Calculated properties

Crystal & Symmetry & Case & Functional & Remark & Result & observed \\
\hline
In8SeS4Te3 & Cmm2, #35 & - & GGA-PBEsol & - & formation enthalpy -0.34 eV per atom & - \\
Pb3ZrTi2O9 & P4mm, #99 & +3% strain applied along the [110] axis & r²SCAN0 & - & theoretical VBM–CBM gap 4.06 eV & - \\
CdZnMo2O8 & P2, #3 & -0.8% equibiaxial strain in (100) & GGA-PBEsol & - & average volume per atom 11.5 Å³/atom & - \\
Hg2PCl & P3m1 & - & GGA-PBEsol & doubtful & mean Fermi speed 3.791 10⁵ m/s & - \\
Ta2W3Ge5Si5 & Cm, #8 & - & GGA-PBEsol & - & formation enthalpy -0.29 eV per atom & - \\
Sn4GeS5Se5 & P3m1, #156 & -2% strain applied along the [11-20] axis & PET-OMat-S+D3(BJ) (machine-learned potential) & - & energy difference ΔE with respect to the unstrained lattice 2.829 meV atom⁻¹; stress along the uniaxial loading direction (positive for tension) -1.912 GPa & - \\
In4Al2As5Sb & Cm, #8 & +2% equibiaxial strain in (100) & HSE & - & theoretical VBM–CBM gap 0.69 eV & - \\
ThIrCd & P-62m, #189 & - & MACE-MPA-0 (machine-learned potential) & - & formation enthalpy -0.60 eV per atom & - \\
GeSi3C & R3m, #160 & +3.6% biaxial strain parallel to (0001), zero out-of-plane strain & rev-vdW-DF2 & - & theoretical VBM–CBM gap 0.00 eV & - \\
PbGe & F-43m, #216 & same cell size and shape as SnGe & PET-MAD-S 1.6 (machine-learned potential) & without LO-TO splitting & highest Γ-point phonon frequency 217 cm-1 & - \\
TaNbO5 & I4mm, #107 & 2 GPa & GGA-PBE & - & theoretical VBM–CBM gap 1.36 eV & - \\
ScIn2AlO6 & R3, #146 & +1.2% equibiaxial strain in (0001) & GGA-PBEsol & - & strain perpendicular to the (0001) plane -1.054 % & - \\
ScLuF6 & P2/m, #10 & - & PET-MAD-S 1.6 (machine-learned potential) & - & formation enthalpy -4.27 eV per atom & - \\
Sc2InAlGaN5 & Cm, #8 & +1.5% equibiaxial strain in (001) & SevenNet-0 (machine-learned potential) & - & average volume per atom 11.2 Å³/atom & - \\
Ir2B3 & C2/m, #12 & +0.75% strain applied along the [001] axis & r²SCAN & - & average volume per atom 10.2 Å³/atom & - \\
tetragonal zirconium dihydride & - & 12 GPa & r²SCAN & - & average volume per atom 8.5 Å³/atom & ZrH2 (I4/mmm) at ambient pressure: volume 9.09 Å³/atom (diffraction) \\
AlB3N4 & Imm2, #44 & - & PBE+D3(BJ) & - & formation enthalpy -0.82 eV per atom & - \\
Hg3STe2 & P3m1, #156 & - & PET-OMAD-S (machine-learned potential) & - & elastic constant C44 10.44 GPa; νH 0.367; polycrystalline P-wave velocity 2.787 km s⁻¹; polycrystalline transverse sound velocity 1.276 km s⁻¹; Debye temperature (elastic) 135.6 K & - \\
Fe2SSe & P4mm, #99 & - & LDA & doubtful & density of states within about 0.2 eV of the Fermi energy 0.615 states/eV per atom; mean Fermi speed 2.875 10⁵ m/s; VRH shear modulus G 26.30 GPa; VRH Young's modulus 66.97 GPa; elastic constant C11 147.5 GPa; elastic constant C12 79.51 GPa & - \\
La3FeAl2O9 & P4/mmm, #123 & +2% equibiaxial strain in (110) & SevenNet-0 (machine-learned potential) & - & average volume per atom 11.8 Å³/atom & - \\
hexagonal divanadium nitride & - & uniaxial strain ∥ [11-20]: +1%, transverse dimensions constant & revPBE & - & density of states within about 0.2 eV of the Fermi energy 0.555 states/eV per atom & - \\
Zn4SSe2Te & Pmm2, #25 & +1% strain applied along the [100] axis & MACE-MPA-0 (machine-learned potential) & - & energy difference ΔE with respect to the unstrained lattice 0.495 meV atom⁻¹; stress along the uniaxial loading direction (positive for tension) 0.641 GPa & - \\
YScPb & I4/mmm, #139 & -2.25% biaxial strain parallel to (001), zero out-of-plane strain & LDA & - & density of states within about 0.2 eV of the Fermi energy 1.416 states/eV per atom & - \\
NiCu & P-6m2, #187 & - & GGA-PBE & - & formation enthalpy 0.03 eV per atom & - \\